First-principles data

Task: estimate the MACE-MPA-0 (machine-learned potential) result for YPdZnSi<sub>2</sub> in I-4m2.
Answer: G<sub>VRH</sub> 53.60 GPa, isotropic Young's modulus in the Voigt–Reuss–Hill (VRH) scheme 137.8 GPa, elastic stiffness constant C<sub>11</sub> 178.1 GPa, elastic stiffness constant C<sub>12</sub> 56.29 GPa, elastic stiffness constant C<sub>13</sub> 77.61 GPa and elastic stiffness constant C<sub>33</sub> 186.7 GPa

Task: estimate the HSE result for BaCd<sub>4</sub>La in F-43m (remark: without LO-TO splitting).
Answer: highest-frequency Γ mode without LO–TO splitting 136 cm^-1

Task: estimate the SG4 result for Zr<sub>2</sub>InMg in P4/mmm.
Answer: volume 21.6 Å3/atom

Task: estimate the GGA-PBEsol result for MnFe<sub>2</sub>Co<sub>3</sub> in P4/mmm (biaxially strained by +2.4% in the (110) plane) (remark: without LO-TO splitting).
Answer: highest-frequency Γ mode without LO–TO splitting 288 cm^-1

Q: What does r²SCAN+SOC give for Pd<sub>3</sub>Cu<sub>2</sub>Ge in Cmmm (under uniaxial strain of -3% in the [010] direction)?
A: The average DOS within approximately ±0.2 eV of the Fermi level is 0.246 states/eV per atom, the E<sub>strain</sub> is 4.412 meV atom⁻¹ and the axial stress under uniaxial loading (tensile positive) is -3.283 GPa.

Q: What does OFR2 give for NbTe in P-6m2?
A: The volume is 21.2 Å3/atom.

Q: What does r²SCAN give for BaBi2Al2O7 in R32 (+1.5% biaxial strain in the (0001) plane)?
A: The volume is 18.1 Å3/atom.

Task: estimate the MACE-MPA-0 (machine-learned potential) result for MgTaCu<sub>2</sub> in P4/mmm.
Answer: lowest optical-branch frequency at the BZ center (negative for an imaginary mode) 106.5 cm^-1

Q: What does rev-vdW-DF2 give for BeTe in P-3m1 (remark: without LO-TO splitting)?
A: The highest-frequency Γ mode without LO–TO splitting is 469 cm^-1.
Experimentally, BeTe (F-43m) has a highest zone-centre phonon of 461 cm⁻¹ (film, Raman scattering).

Task: estimate the HSE result for Ga4AsSb3 in P-4m2 (on the lattice of Al4AsSb3).
Answer: calculated VBM–CBM gap 0.57 eV
In experiments on unstrained GaAs0.25Sb0.75 (alloy, F-43m), the band gap is 0.68 eV (polycrystal, 300 K, optical).

Task: estimate the HSE result for NbVAl<sub>6</sub> in P4/mmm.
Answer: lowest optical-branch frequency at the BZ center (negative for an imaginary mode) 162.2 cm^-1

Q: What does DFT-LDA give for SnGeTe<sub>2</sub> in Cm (remark: doubtful: it includes the strain energy of another functional's geometry)?
A: The enthalpy of formation is -0.17 eV atom⁻¹.